## barium lanthanum iron oxide BaLaFe4O7 [P6_3mc, hexagonal]
PBE+U results
largest atomic spin magnetic moment: 4.150 μB

## cubic MnZrF6 [Fm-3m]
PBE results
largest atomic spin magnetic moment: 4.474 μB

## V3O4 [Fd-3m]
HSE06 results
largest atomic spin magnetic moment: 2.270 μB

## barium lanthanum nickel oxide BaLaNi3O7 [Cm, monoclinic]
PBE+U results
largest atomic spin magnetic moment: 2.050 μB

## FeC2N2S2 [C2/m, monoclinic]
LDA results
largest atomic spin magnetic moment: 0.000 μB
experiment: ordered moment 4.95 μB (for Fe, 10 K, neutron powder diffraction)

## strontium iron hafnium oxide SrFe2HfO6 [P4/mmm, tetragonal]
HSE06 results
largest atomic spin magnetic moment: 3.944 μB

## manganese vanadium oxide MnV2O6 [C2/m, monoclinic], pressure: 4 GPa
LDA results
largest atomic spin magnetic moment: 3.882 μB

## CsLaMnO4 [P4/nmm]
PBE+U results
largest atomic spin magnetic moment: 3.150 μB